Formula & Space group & Case & lab value & Theory & Remark & Result \\
\hline
4H-cadmium diiodide & - & nanosheet, 3-layer-thick film & bulk CdI2 (P63mc): band gap = 3.47 eV (an indirect gap, at an unstated temperature, from the absorption edge) & HSE06@PBE & - & theoretical bandgap 3.1 eV \\
Li4Ta3NbO12 & R3 & - & - & r2SCAN & - & theoretical density 6.745 g/cm3; nearest-neighbor distance averaged over all atoms 1.934 Å; unit-cell edge length a 5.136 Å; cell parameter along the c axis 27.66 Å; average distance d_avg from Nb to the 6 nearest atoms 1.996 Å; average distance d_avg from Ta to the 6 nearest atoms 1.997 Å \\
zinc-blende BP & F-43m & (110) surface, 14.4 Å film & - & WC & - & ionization energy 5.3 eV \\
ullmannite-type PdSbS & P213 & (001) surface, 6.3 Å film & - & PBEsol & - & electronic DOS in a window of about ±0.2 eV centered on the Fermi energy 0.533 states/eV per atom \\
HfSnS4 & P3m1 & substitutional Sc on the Hf site (Sc_Hf), sublattice concentration 1/4 & - & PET-MAD-S 1.6+D3(BJ) (machine-learned potential) & - & energy of substitution 0.5 eV \\
InGa5As6 & Cm & (010) surface, 6.1 Å film & - & PBEsol & - & surface energy γ 0.7 J/m2 \\
TaNb5Sb6 & Cm & substitutional Si on the Sb site (Si_Sb) (site 1 of 6), Si doping level: 8.33% & - & r2SCAN & - & theoretical energy separation between the highest filled and lowest empty states 0.000 eV \\
Al5PAs3Sb & Cm & - & - & LDA & doubtful: it includes the strain energy of another functional's geometry & E_form -0.4 eV/atom \\
beta-trisilicon tetranitride & - & neutral N vacancy (V_N) (site 1 of 2), 42-atom supercell, Si-rich conditions & - & AM05 & doubtful: it includes the strain energy of another functional's geometry & E_form 3.6 eV \\
Na3SbSeS3 & R3m & substitutional Sn on the Sb site (Sn_Sb), sublattice concentration 1/4 & - & PBE & - & energy of substitution 0.3 eV \\
Li2TaNbO6 & R3 & substitutional Zr on the Ta site (Zr_Ta), sublattice concentration 1/4 & - & PBEsol & doubtful & net spin magnetisation per cell 1 Bohr magnetons; max. atomic spin moment ms 0.082 Bohr magnetons \\
AlGaAs2 & P-4m2 & (100) surface, 10.2 Å film & - & HSE06@PBE & - & theoretical bandgap 1.4 eV \\
damiaoite (PtIn2) & - & (110) surface, d_slab = 4.5 Å & - & PBEsol & - & theoretical bandgap 0.0 eV \\
211 MAX phase vanadium aluminium carbide & - & substitutional Pb on the Al site (Pb_Al), sublattice concentration 1/8 & - & PBEsol & - & electronic DOS in a window of about ±0.4 eV centered on the Fermi energy 0.586 states/eV per atom \\
PdNiIn3 & P3m1 & (11-20) surface, d_slab = 4.4 Å & - & PBEsol & doubtful & electronic DOS in a window of about ±0.2 eV centered on the Fermi energy 0.689 states/eV per atom \\
K2NiF4-type Ba2RuO4 & I4/mmm & (001) surface, d_slab = 13.3 Å & - & PBEsol & - & surface energy γ 0.5 J/m2 \\
MnZnTe2 & Pnnm & (001) surface, d_slab = 4.2 Å & - & PBE & - & magnetic moment per atom 1.2 Bohr magnetons per atom \\
ordered Sc0.5Ga0.5N & P3m1 & - & - & PET-OMAD-S (machine-learned potential) & - & average volume per atom 13 Å³ per atom \\
In3PAs2 & P3m1 & - & In3PAs2 (alloy, F-43m): band gap = 0.7 eV (0 K, transmission edge and photoluminescence) & HSE06 & - & theoretical Eg^dir 0.717 eV \\
Cd2Hg2S3Se & P3m1 & (11-20) surface, d_slab = 6.4 Å & - & CHGNet 0.3.0 (machine-learned potential) & - & surface energy γ 0.1 J/m2 \\
La2Ni4Zn3Ge3 & P6/mmm & - & - & PET-OMat-S (machine-learned potential) & - & C44 45.49 GPa; highest Γ-point phonon frequency of the simulation cell 276.6 cm⁻¹ \\
SnSi5C6 & Cm & - & - & PET-OMat-S (machine-learned potential) & - & shear sound speed (polycrystalline) 6.217 km/s; θD from elastic constants 906.9 K \\
oP10-chromium tetraboride & - & (010) surface, d_slab = 5.4 Å & - & LDA & - & theoretical bandgap 0.0 eV \\
ordered Hf0.5Zr0.5O2 & P-4m2 & neutral Zr vacancy (V_Zr), 24-atom supercell & - & TPSS & - & net spin magnetisation per cell 4 Bohr magnetons; max. atomic spin moment ms 0.626 Bohr magnetons \\